Simulation summary

formula  symmetry  case  theory  result  experimental value
4H-Ag  P63/mmc  at 7.5 GPa  DFT-PBEsol  unit cell dimension a 2.818 angstrom; c lattice constant 9.187 angstrom; density 11.34 g/cm^3; mean nearest-neighbour distance 2.815 angstrom; minimum first-shell coordination distance d_min of Ag 2.815 angstrom; longest center-to-vertex distance in the Ag coordination polyhedron 2.818 angstrom  Ag (P63/mmc) at ambient pressure: a = 2.886, c = 10 Å (diffraction); Ag (cubic close-packed, Fm-3m) at ambient pressure: density = 10.5 g/cm³
Heusler AlPd2Zr  -  -  DFT-PBEsol  unit cell dimension a 6.385 angstrom; density 8.447 g/cm^3; mean nearest-neighbour distance 2.765 angstrom  a = 6.406 Å (L2_1 Heusler, polycrystal, powder XRD)